Calculated properties

Calculations on Sc2Ti2O7 (C2/m) (+1.5% uniaxial strain along [100]) with PBEsol yield a lowest optical phonon at the zone centre (negative if imaginary) of 98.40 cm⁻¹, a mean electronic relative permittivity of 4.677 and a long-wavelength refractive index (mean over directions) of 2.163. With PBE, we obtain for WC-type niobium nitride (P-6m2) (at 10 GPa) a lattice constant a of 2.928 Å, a lattice constant c of 2.856 Å, a density of 8.370 g/cm³, a mean distance to the nearest neighbour of 2.213 Å, a shortest distance from N to its first shell of neighbours of 2.213 Å and a longest distance from N to its first shell of neighbours of 2.213 Å. Experimentally, NbN (P-6m2) at ambient pressure has a = 2.94, c = 2.79 Å (diffraction). Experimentally, NbN (δ, cubic, Fm-3m) at ambient pressure has a density of 8.3 g/cm³. Calculations on wurtzite cadmium sulfide (P6_3mc) (+2.4% biaxial strain in the (0001) plane) with GW (G0W0@PBE) yield a theoretical band gap of 2.0 eV. Experimentally, unstrained CdS (P63mc) has a band gap of 2.4 eV (bulk). With PET-OMat-S (machine-learned potential), we obtain for NiAs-type chromium antimonide (+2% uniaxial strain along [11-20]) a volume of 21 Å³ per atom. Measurements on unstrained CrSb (P63/mmc) find a volume of 19.88 Å³/atom (diffraction).